{"formula": "LiZnP", "sg": "No. 216", "case": "neutral P antisite on the Zn site, 24-site supercell", "xc": "PW91", "remark": "doubtful", "net spin magnetization integrated over the cell [Bohr magnetons]": 0.332, "largest atomic spin magnetic moment [Bohr magnetons]": 0.050}
{"formula": "BiSb3Se2Te4", "sg": "No. 8", "xc": "PBE+D3(BJ)", "remark": "without LO-TO splitting", "ω_max(Γ) [cm⁻¹]": 173}
{"formula": "Al5PAs4", "sg": "R3m", "xc": "PBE", "harmonic average of the effective mass of holes over crystal directions [m₀]": 0.256, "isotropic shear modulus μ (Hill approximation) [GPa]": 41.19, "E_VRH [GPa]": 103.3, "elastic tensor component C11 [GPa]": 132.4, "elastic tensor component C12 [GPa]": 42.80}
{"formula": "Y2C2IBr", "case": "2D form", "xc": "PBEsol", "remark": "doubtful: it includes the strain energy of another functional's geometry", "E_mix (reference: YCBr and YCI sheets of the same type) [meV/atom]": 0.604}
{"formula": "ScInO3", "sg": "No. 194", "case": "neutral Sc antisite on the In site, 30-atom cell, μi = μi(pure element)", "xc": "PBEsol", "remark": "doubtful: it includes the strain energy of another functional's geometry", "E_f [eV]": -4.65}
{"formula": "BaH2GeO4", "sg": "No. 122", "xc": "LAK", "effective mass of electrons [m₀]": 0.41}
{"formula": "SrAlInS4", "sg": "No. 40", "xc": "PET-OMat-S+D3(BJ) (machine-learned potential)", "formation energy [eV per atom]": -1.37}
{"formula": "Ti3Co3SiGe2", "sg": "P-6", "xc": "PBE", "DOS within ~0.4 eV of EF [states/eV per atom]": 0.767, "spin polarisation near the Fermi level [%]": 3.21, "largest atomic spin magnetic moment [Bohr magnetons]": 0.173}
{"formula": "rock-salt GaN", "xc": "PBEsol", "maximum zone-centre vibrational frequency of the computational cell [cm⁻¹]": 566.9}
{"formula": "Ta2NbSi6", "sg": "C222", "case": "(001) surface, 13.2 Å film", "xc": "PBE", "workfunction [eV]": 4.19}
{"formula": "Cd3Se2Te", "sg": "P63mc", "case": "(10-10) surface, 7.6 Å film", "xc": "PBEsol", "IP [eV]": 5.33}
{"formula": "(100)-oriented Ga2AlAs2Sb surface", "sg": "No. 31", "case": "slab thickness = 6.2 Å", "xc": "HSE06@PBE", "computed band gap [eV]": 0.67}
{"formula": "rock-salt SrO", "sg": "No. 225", "case": "K-for-Sr substitution, 1/16 substitution", "xc": "AM05", "net spin magnetization integrated over the cell [Bohr magnetons]": 0.927, "largest atomic spin magnetic moment [Bohr magnetons]": 0.105}
{"formula": "Sb3GaSe2S2Te2", "case": "2D form", "xc": "BLYP", "remark": "doubtful", "electron affinity (EA) [eV]": 4.33}
{"formula": "TiMoN2", "case": "(10-10) film, about 7 Å thick, with C for the outermost N", "xc": "r2SCAN", "workfunction [eV]": 4.42}
{"formula": "Cd4Se3Te", "sg": "P3m1", "case": "Sb substituting for Cd (site 2 of 4), 1 in 16", "xc": "r2SCAN", "remark": "doubtful", "energy of substitution [eV]": 2.58}
{"formula": "AuCuSb2", "case": "(10-10) film, about 11 Å thick, with In for the outermost Sb", "xc": "PBE", "mean nearest-neighbour (NN) spacing [Å]": 2.696, "vertical distance between the top and bottom atoms [Å]": 9.561, "shortest interatomic distance between a substituted site and the remainder of the film [Å]": 2.745}
{"formula": "HfReS2Se2", "sg": "No. 187", "case": "Br-for-S substitution, 1/8 substitution", "xc": "PBE+D3(BJ)", "DOS within ~0.4 eV of EF [states/eV per atom]": 0.531}
{"formula": "InGa5Te6", "sg": "Cm", "case": "sheet, 1 layer", "xc": "LDA", "IP [eV]": 5.53}
{"formula": "Sn3Se2Te", "sg": "No. 164", "xc": "PET-OMAD-S (machine-learned potential)", "formation energy [eV per atom]": -0.39}
{"formula": "MoSeTe", "case": "sheet", "xc": "PBE", "remark": "doubtful", "IP [eV]": 5.47}
{"formula": "MgBe3O4", "sg": "Cm", "xc": "PBE", "cell length a [Å]": 10.43, "unit-cell parameter b [Å]": 2.855, "unit-cell edge length c [Å]": 5.007, "ρ_calc [g/cm^3]": 2.893, "mean nearest-neighbour (NN) spacing [Å]": 1.685, "cell angle beta (conventional cell) [deg]": 117.4}
{"formula": "Si2CGe", "sg": "No. 156", "case": "neutral missing C atom, 36-site supercell", "xc": "PBE", "mean outward relaxation of the nearest neighbours around the defect [Å]": -0.253, "max. displacement of host atoms [Å]": 1.579}
{"formula": "(110)-oriented zinc-blende InP surface", "case": "slab thickness = 12.5 Å", "xc": "PBEsol", "specific surface energy [J m⁻²]": 0.70, "experimental value": "surface energy 0.86 J/m² ((110) face, fracture surface energy)"}
{"formula": "(010)-oriented CdHgZnTe3 surface", "sg": "No. 8", "case": "slab thickness = 4.6 Å", "xc": "PBEsol", "electron affinity (EA) [eV]": 3.63}
{"formula": "ferrotapiolite (FeTa2O6)", "case": "(100) surface plane, slab thickness = 7.2 Å", "xc": "HSE06", "computed band gap [eV]": 2.07}
{"formula": "zinc-blende GaAs", "sg": "No. 216", "case": "neutral Ga antisite on the As site, As-rich case, periodic cell with 32 atoms", "xc": "r2SCAN", "remark": "doubtful: it includes the strain energy of another functional's geometry", "E_f [eV]": 3.39}
{"formula": "NaYS2", "sg": "No. 166", "xc": "PBE", "cell length a [Å]": 3.982, "unit-cell edge length c [Å]": 20.03, "experimental value": "a = 3.968, c = 19.89 Å (powder, diffraction)"}
{"formula": "Pb6Te2SeS3", "sg": "No. 12", "xc": "PET-OMAD-S (machine-learned potential)", "formation energy [eV per atom]": -0.47}
{"formula": "BaHfGe2Cl", "sg": "No. 9", "case": "Sn-for-Ge substitution (4-fold site), 12.5% Sn-doped", "xc": "PBEsol", "DOS within ~0.4 eV of EF [states/eV per atom]": 0.429}
{"formula": "InAl2As2Sb", "sg": "No. 44", "xc": "PBEsol", "cell length a [Å]": 4.208, "unit-cell parameter b [Å]": 4.232, "unit-cell edge length c [Å]": 17.82, "ρ_calc [g/cm^3]": 4.609, "mean nearest-neighbour (NN) spacing [Å]": 2.539, "shortest interatomic distance [Å]": 2.487}
{"formula": "LiFeSSe", "sg": "No. 156", "xc": "PET-OMat-S (machine-learned potential)", "elastic tensor component C44 [GPa]": 5.78, "Poisson's ratio (Hill)": 0.406, "polycrystalline P-wave velocity [km s⁻¹]": 3.228, "polycrystalline transverse sound velocity [km s⁻¹]": 1.287, "θD^el [K]": 157.4}